When CuBC<sub>4</sub>N<sub>4</sub> (copper(I) tetracyanoborate) [P-43m] is calculated with LDA, the ε<sub>∞</sub> (isotropic average) is 3.177, the direction-averaged n(0) is 1.782 and the birefringence (n<sub>e</sub> − n<sub>o</sub>) is 0.000. We ran PBEsol on SrS<sub>3</sub> (strontium trisulfide) [Aea2] (remark: doubtful) and found that its ε<sub>∞</sub> (isotropic average) is 5.888 and its direction-averaged n(0) is 2.426. We ran LDA on RbHgInF6 [P312] and found that its ε<sub>∞</sub> (isotropic average) is 2.264, its direction-averaged n(0) is 1.505 and its birefringence (n<sub>e</sub> − n<sub>o</sub>) is -0.115. When GaPO4 [C2221] is calculated with GAM, the ε<sub>∞</sub> (isotropic average) is 2.474 and the direction-averaged n(0) is 1.573. Measurements on GaPO4 (P3121) find an electronic permittivity of 2.57 (optical). Measurements on GaPO4 (quartz type, P3121) find a refractive index of 1.603 (at 589 nm). We ran r2SCAN on Mg2GaAsN4 [Pmn21] and found that its ε<sub>∞</sub> (isotropic average) is 4.680 and its direction-averaged n(0) is 2.163. When InAsO<sub>4</sub> (indium arsenate) [C222<sub>1</sub>] is calculated with r2SCAN, the ε<sub>∞</sub> (isotropic average) is 3.153 and the direction-averaged n(0) is 1.776. We ran PBEsol on ordered Hf<sub>0.5</sub>Ti<sub>0.5</sub>SiS<sub>4</sub> [I-4m2] (uniaxial [100] strain of -2.25%) (remark: doubtful) and found that its ε<sub>∞</sub> (isotropic average) is 11.28 and its direction-averaged n(0) is 3.358. We ran PBEsol on Ba<sub>2</sub>CdIn<sub>2</sub>O<sub>6</sub> [C2/m] (remark: doubtful) and found that its ε<sub>∞</sub> (isotropic average) is 5.159 and its direction-averaged n(0) is 2.271. When ZnMoO4 [I41/a] is calculated with SG4, the ε<sub>∞</sub> (isotropic average) is 5.353, the direction-averaged n(0) is 2.314 and the birefringence (n<sub>e</sub> − n<sub>o</sub>) is -0.196. When MgSiPSb [Cc] is calculated with PBEsol (remark: doubtful), the ε<sub>∞</sub> (isotropic average) is 11.61 and the direction-averaged n(0) is 3.407. We ran r2SCAN on LiAgGa<sub>2</sub>Se<sub>4</sub> [I-42m] (remark: doubtful) and found that its ε<sub>∞</sub> (isotropic average) is 6.390 and its direction-averaged n(0) is 2.528. When ordered In<sub>0.5</sub>Al<sub>0.5</sub>P [P-4m2] ((100) in-plane biaxial strain of -3%) is calculated with PBEsol (remark: doubtful), the ε<sub>∞</sub> (isotropic average) is 9.496 and the direction-averaged n(0) is 3.082. Experiment gives In0.5Al0.5P (alloy, F-43m) a refractive index of 2.9251 (film, at 1735.21 nm, spectroscopic ellipsometry at 1.735 µm). We ran r2SCAN on ordered Cs<sub>0.5</sub>Rb<sub>0.5</sub>HBr<sub>2</sub> [I422] (at the lattice parameters of CsRbH<sub>2</sub>Cl<sub>4</sub>) and found that its ε<sub>∞</sub> (isotropic average) is 2.941, its direction-averaged n(0) is 1.715 and its birefringence (n<sub>e</sub> − n<sub>o</sub>) is -0.162. When KSeAsS [Cc] is calculated with PBEsol, the ε<sub>∞</sub> (isotropic average) is 4.932 and the direction-averaged n(0) is 2.221. We ran PBEsol on Ga<sub>5</sub>N<sub>3</sub>O<sub>3</sub> [Pmm2] and found that its ε<sub>∞</sub> (isotropic average) is 4.691 and its direction-averaged n(0) is 2.166. We ran PBEsol on ilmenite-type ZnSnO3 [R-3] and found that its ε<sub>∞</sub> (isotropic average) is 4.854, its direction-averaged n(0) is 2.203 and its birefringence (n<sub>e</sub> − n<sub>o</sub>) is -0.072.